Calculated properties

Compound  Symmetry  Method  Mean atomic volume [Å³/atom]  lab value
AgAsS2  C2/c  r2SCAN  20.6  AgAsS2 (R-3): volume 21.44 Å³/atom (diffraction)